DFT results

HSE run on In4GaAs3Sb2 [Imm2] finished: density of states within about 0.2 eV of the Fermi energy = 0.436 states/eV per atom
SevenNet-0 (machine-learned potential) run on InAl₂NAsP [Pm] finished: atomic volume = 19.8 Å³ per atom
r2SCAN+rVV10 run on MnGeO₂ [P4/nmm] finished: density of states within about 0.2 eV of the Fermi energy = 0.070 states/eV per atom, spin polarization near the Fermi level = 61.21 %, maximum atom-resolved spin moment = 4.420 Bohr magnetons
r²SCAN run on Mg₂Fe₃Ga [R3̄m] finished: elastic constant C13 = 52.34 GPa, elastic constant C33 = 180.7 GPa, elastic constant C44 = 57.73 GPa, maximum atom-resolved spin moment = 2.709 Bohr magnetons, ν (Hill average) = 0.273, polycrystalline longitudinal sound velocity = 5.565 km/s
PET-MAD-S 1.6 (machine-learned potential) run on MgLi2SiS4 [P1] finished: formation energy = -1.25 eV per atom
LAK run on Ni₈N [Fm3̄m], under uniaxial strain of +1.5% in the [001] direction, other dimensions fixed finished: magnetic moment = 0.57 μB/atom
PET-OMAD-S (machine-learned potential) run on Hf₂NbSb [Ama2] (remark: without LO-TO splitting) finished: top zone-centre optical mode = 218 cm-1
HSE run on Co₃P₂O₈ [P1̄] (remark: doubtful: the cell isn't fully relaxed) finished: theoretical E_g = 4.25 eV
PBEsol+DMFT run on γ-manganese monosulfide, under 4.5 GPa (remark: not the ground state) finished: maximum PM-phase persistent d-shell moment = 4.304 Bohr magnetons, maximum equal-time d-shell moment = 4.368 Bohr magnetons
GGA-PBEsol run on cobalt arsenic sulfide [Pmn2₁], initial structure: P21 finished: atomic volume = 14.3 Å³ per atom; vs measured: CoAsS (Pca21): volume 14.51 Å³/atom (diffraction)
MACE-MPA-0 (machine-learned potential) run on SbGa3N2P2 [P3m1] finished: elastic constant C44 = 8.44 GPa, ν (Hill average) = 0.391, polycrystalline longitudinal sound velocity = 4.280 km/s, polycrystalline shear wave velocity = 1.810 km/s, elastic-constant Debye temperature T_D = 238.6 K
BLYP run on Ta₃WAs₄ [P1̄] finished: density of states within about 0.4 eV of the Fermi energy = 0.413 states/eV per atom